[r²SCAN] Ti3Ni4 in R-3: average volume per atom = 12.9 Å^3/atom; vs experimental value: volume 13.03 Å³/atom (293 K, diffraction)
[LDA (VWN)] InTlZnO₄ in R3m, #160: computed energy gap = 0.00 eV
[rSCAN] Cu in Fm-3m: average volume per atom = 11.5 Å^3/atom; vs experimental value: volume 11.81 Å³/atom (diffraction)
[r²SCAN] rock-salt tin monosulfide in Fm-3m, #225: Voigt–Reuss–Hill shear modulus = 33.41 GPa, Young's modulus (Voigt–Reuss–Hill average) = 84.39 GPa, elastic stiffness c11 = 144.9 GPa, elastic stiffness c12 = 16.54 GPa, elastic stiffness c44 = 20.90 GPa, νH = 0.263; vs experimental value: SnS (Pnma): shear modulus 23.11 GPa (polycrystal, 97% dense, ultrasonic speeds), Young's modulus 39.6 GPa (ultrasonic pulse echo), Poisson's ratio 0.251 (polycrystal, 97% dense, ultrasonic longitudinal and transverse speeds)
[MACE-MPA-0 (machine-learned potential)] Zr₃Hf₂O₁₀ in I4/mmm, #139, (001) biaxial strain, ε = +1.2%: average volume per atom = 11.4 Å^3/atom
[rVV10] α-ZrNI in Pmmn: harmonic mean of the directional hole effective masses = 0.380 m_e
[GGA-PBE] NbMoN2 in P63/mmc, -1.5% biaxial strain in the (0001) plane: a = 2.845 Å, cell parameter along the c axis = 11.65 Å, D_calc = 8.817 g/cm^3, average distance from each atom to its closest neighbor = 2.166 Å, minimum distance from N to its nearest neighbors = 2.136 Å, distance from nitrogen to the furthest atom in its first coordination sphere = 2.257 Å
[GGA-PBE] Al₃GaIn₂N₆ in P31m, #157, P31m ordered phase, 33% dissimilar pairs: conduction-band effective mass = 0.17 m_e
[GGA-PBEsol] CoAl (cobalt aluminide) in P6₃/mmc, #194: density of states within about 0.2 eV of the Fermi energy = 0.841 states/eV per atom, average vF = 3.344 10⁵ m/s, spin polarisation of the electronic states near the Fermi level = -42.41 %, maximum atom-resolved spin moment = 0.733 μB
[PET-OMat-S (machine-learned potential)] CdRe₆GeC₂ in P4/mmm, #123: lowest optical phonon frequency at Γ (imaginary shown as negative) = -113.1 cm-1
[PET-MAD-S 1.6 (machine-learned potential)] WKCsF₆ in P4/nmm, #129: E_form = -2.81 eV per atom
[GGA-PBEsol] Na₂BaS₂ in P-3m1, #164: average volume per atom = 26.5 Å^3/atom
[GGA-PBE] Al₅NiCo₄ in P4/m, #83, (001) biaxial strain, ε = -1.2%: a = 6.341 Å, cell parameter along the c axis = 2.911 Å, D_calc = 6.090 g/cm^3, average distance from each atom to its closest neighbor = 2.473 Å, minimum distance from Al to its nearest neighbors = 2.468 Å, distance from aluminum to the furthest atom in its first coordination sphere = 2.911 Å
[GGA-PBEsol] Pt₂TiHg in Fm-3m, #225: density of states within about 0.2 eV of the Fermi energy = 0.684 states/eV per atom, average vF = 4.610 10⁵ m/s, elastic stiffness c11 = 173.9 GPa, elastic stiffness c12 = 209.8 GPa, elastic stiffness c44 = 52.70 GPa
[GGA-PBE] Ni₇PdGe₇Si in Pm, #6, (001) biaxial strain, ε = +1.6%: density of states within about 0.4 eV of the Fermi energy = 0.341 states/eV per atom, strain energy per atom = 4.505 meV/atom, mean in-plane stress σ∥ (positive = tensile) = 3.085 GPa
[GGA-PBE] B₆N₅P in Cm, #8, (001) biaxial strain, ε = +1.2%: harmonic mean of the directional hole effective masses = 0.355 m_e, strain energy per atom = 4.263 meV/atom, mean in-plane stress σ∥ (positive = tensile) = 8.440 GPa
[GGA-PBE] rock-salt zirconium carbide in Fm-3m, #225: average volume per atom = 13.1 Å^3/atom; vs experimental value: volume 12.98 Å³/atom (298 K, diffraction)
[AM05] AuCo in R-3m, #166, lattice fixed to that of AgAu: total magnetic moment per atom = 0.95 μB/atom
[GGA-PBEsol] cubic barium zirconate, initial space group: Pm-3m: average volume per atom = 14.6 Å^3/atom; vs experimental value: volume 14.73 Å³/atom (diffraction)
[PET-OMat-S (machine-learned potential)] AlCu₂Ag in F-43m, #216: average volume per atom = 14.0 Å^3/atom
[PET-OMat-S (machine-learned potential)] Nd2O2Se in P-3m1, -1% biaxial strain in the (0001) plane: strain energy per atom = 2.347 meV/atom, mean in-plane stress σ∥ (positive = tensile) = -1.937 GPa
[GGA-PBEsol] Sn (tin) in Ia-3, #206: average volume per atom = 31.4 Å^3/atom; vs experimental value: Sn (I41/amd): volume 27.05 Å³/atom (diffraction)
[r²SCAN] A15 IrMo₃, (110) biaxial strain, ε = -0.75%: computed energy gap = 0.00 eV; vs experimental value: unstrained IrMo3 (Pm-3n): band gap 0 eV (a metal, no gap)
[SevenNet-0 (machine-learned potential)] In₂S₂Te in I4₁md, #109: lowest optical phonon frequency at Γ (imaginary shown as negative) = 30.30 cm-1
[MACE-MPA-0 (machine-learned potential)] PbBaZr2O6 in P4/mmm: average volume per atom = 15.2 Å^3/atom
[GFN1-xTB (tight binding)] SnGe in P6₃mc, #186: K0 = 65 GPa
[GGA-PBEsol] WCoGe in P-62m, -3% biaxial strain in the (10-10) plane: total magnetic moment per atom = 0.00 μB/atom
[GGA-PBE] Sc2Al3BN6 in P3m1: average volume per atom = 11.2 Å^3/atom
[GGA-PBE] Hf₂CaBaO₆ in Fm-3m, #225: E_form = -3.31 eV per atom
[WC] FeCl2 in C2/m, +1% uniaxial strain along [010] (remark: not the ground state): maximum atom-resolved spin moment = 3.467 μB; vs experimental value: unstrained FeCl2 (R-3m): ordered moment 4.5 μB (for Fe, neutron diffraction)
[GGA-PBEsol] NbHfSe₄, sheet, uniaxially strained in-plane by +1%, normal to a shortest lattice vector, remaining dimensions unchanged: workfunction = 5.02 eV
[GGA-PBEsol] Ni₃Sc in Pm-3m, #221, lattice fixed to that of ScPt₃: average distance from each atom to its closest neighbor = 2.795 Å, average distance from the Ni site to its 12 nearest neighbors = 2.795 Å